Simulation summary

NaCa2Zn4N4F (P21/m); r2SCAN meta-GGA; E$_{form}$: -0.91 eV/atom
B2 HfRu (Pm-3m); r2SCAN meta-GGA; E$_{form}$: -0.86 eV/atom; vs observed: formation enthalpy -0.951 eV per atom (by calorimetry)
Ga$_3$AlO$_6$ (#33); r2SCAN meta-GGA; E$_{form}$: -2.37 eV/atom
LiScMg$_2$B$_8$ (#191); r2SCAN meta-GGA; E$_{form}$: -0.31 eV/atom
NaCuO (#12); r2SCAN meta-GGA; E$_{form}$: -1.04 eV/atom
Er$_3$Ru$_4$Al$_{12}$ (#194); r2SCAN meta-GGA; E$_{form}$: -0.72 eV/atom
NF$_3$ (nitrogen trifluoride) (#205); r2SCAN+rVV10; E$_{form}$: -0.57 eV/atom
ZrTaN$_3$ (#148); HSE06+D3; E$_{form}$: -1.40 eV/atom
BiSbSeS$_3$ (#12); r2SCAN+rVV10; E$_{form}$: -0.29 eV/atom
bcc niobium; r2SCAN meta-GGA; E$_{form}$: 0.00 eV/atom
LiTaNb2HO3 (P4/mmm); r2SCAN meta-GGA; E$_{form}$: -1.66 eV/atom
Cu$_2$Be$_{13}$Te$_{14}$ (#6); r2SCAN+rVV10; E$_{form}$: -0.39 eV/atom
SrSb$_3$ (#12); r2SCAN meta-GGA; E$_{form}$: -0.61 eV/atom
Ba$_4$InO (#63); vdW-DF3-opt2; E$_{form}$: -1.07 eV/atom
Mo$_2$O$_5$ (molybdenum pentoxide) (#35); r2SCAN+U; E$_{form}$: -1.90 eV/atom
Mg$_3$CdPo$_4$ (#164); r2SCAN+rVV10; E$_{form}$: -0.58 eV/atom
KTaSb2O6 (Pa-3); r2SCAN+U; E$_{form}$: -2.21 eV/atom
Ag$_2$BiInS$_4$ (#13); r2SCAN meta-GGA; E$_{form}$: -0.39 eV/atom
MoRu$_3$Si$_4$ (#146); r2SCAN meta-GGA; E$_{form}$: -0.54 eV/atom
Cs$_{15}$RbSn$_8$Br$_{12}$Cl$_{36}$ (#25); r2SCAN meta-GGA; E$_{form}$: -1.71 eV/atom
Fe$_2$VF$_6$ (#136); r2SCAN+U; E$_{form}$: -2.69 eV/atom
Ni$_3$CoO$_7$ (#2); r2SCAN meta-GGA; E$_{form}$: -0.98 eV/atom
NaPrGeTeS$_2$ (#156); r2SCAN+rVV10; E$_{form}$: -1.32 eV/atom
V$_5$Ge$_3$N (#193); r2SCAN meta-GGA; E$_{form}$: -0.61 eV/atom
In$_{18}$O$_{19}$ (#44); r2SCANh; E$_{form}$: -1.55 eV/atom
MgRh2S4 (Fd-3m); r2SCAN meta-GGA; E$_{form}$: -0.89 eV/atom
RaN$_4$ (#62); r2SCAN meta-GGA; E$_{form}$: -0.28 eV/atom
Mg5Ag2Sb4 (P-42m); r2SCAN meta-GGA; E$_{form}$: -0.36 eV/atom
Ba$_2$Mg$_4$Bi$_3$Sb (#156); r2SCAN meta-GGA; E$_{form}$: -0.84 eV/atom
InAl$_2$Sb$_3$ (#44); r2SCAN+rVV10; E$_{form}$: -0.22 eV/atom
GeOS (#24); r2SCAN meta-GGA; E$_{form}$: -1.01 eV/atom
Mg$_2$AlO$_2$(BO$_3$) (#10); r2SCAN meta-GGA; E$_{form}$: -2.95 eV/atom